DFT results

Formula, Symmetry, System, Method, Remark, Result, expt.
Fr2MgH4, I4/mmm, -, r²SCAN+SOC, -, m_e* 0.40 m_e, -
CoPd5, P-62m, -, SevenNet-0 (machine-learned potential), -, lowest zone-center optical phonon frequency (negative if imaginary) 82.25 cm⁻¹, -
CdInGaSe2Te2, C2, +2.4% axial strain in the [001] direction, TASK, -, "calculated direct gap E_g,dir 2.054 eV", -
potassium scandium indium oxide (K2ScInO4), P2/m, -, r²SCANh, -, "calculated direct gap E_g,dir 4.627 eV", -
cesium neodymium sulfide (CsNdS2), P63/mmc, at 2 GPa, SOGGA, -, calculated E_g 0.00 eV, -
lead cadmium selenide (PbCdSe2), Pmc21, -, OFR2, -, m_e* 0.45 m_e, -
NiCN2, R-3m, biaxially strained by -1.5% in the (0001) plane, LDA, -, largest single-site spin moment (m_max) 1.087 Bohr magnetons, -
wurtzite InAs, P63mc, -1.5% biaxial strain in the (0001) plane, r²SCAN, without LO-TO splitting, ω_max(Γ) 219 cm⁻¹, "InAs (P63mc): highest zone-centre phonon = 217.2 cm⁻¹ (nanostructure, 78 K, Raman scattering)"
CsCl-type LiPd, -, -, HSE06, without LO-TO splitting, ω_max(Γ) 361 cm⁻¹, -
Cu2Sb-type MnAlGe, P4/nmm, biaxially strained by +2% in the (110) plane, PBEsol+DMFT, -, calculated E_g 0.00 eV, "unstrained MnAlGe (P4/nmm): band gap = 0 eV (metallic, no gap)"
BaSrCu3O5, Amm2, -, SevenNet-0 (machine-learned potential), -, volume per atom 14.6 Å³ per atom, -
2H-SiC, P63mc, "+6.75% shear, axes [11-20] and [1-100]", r²SCAN, without LO-TO splitting, ω_max(Γ) 849 cm⁻¹, "unstrained SiC (3-layer polytype, F-43m): highest zone-centre phonon = 795 cm⁻¹ (Raman)"
potassium thallium strontium bromide (KTlSr2Br6), R3, -, r²SCAN, -, m_e* 0.91 m_e, -
titanium indium nitride (Ti2InN), R-3m, -, r²SCAN+SOC, -, density of electronic states g(E) within roughly 0.2 eV on either side of the Fermi level 0.592 states/eV per atom; mean magnitude of the group velocity on the Fermi surface 2.609 10⁵ m/s, -
In3AlAs4, Pm, -, CHGNet 0.3.0 (machine-learned potential), -, volume per atom 27.9 Å³ per atom, -
vanadium rhodium silicide (V6RhSi), Pm-3, -, PBEsol, -, B_0 222 GPa, -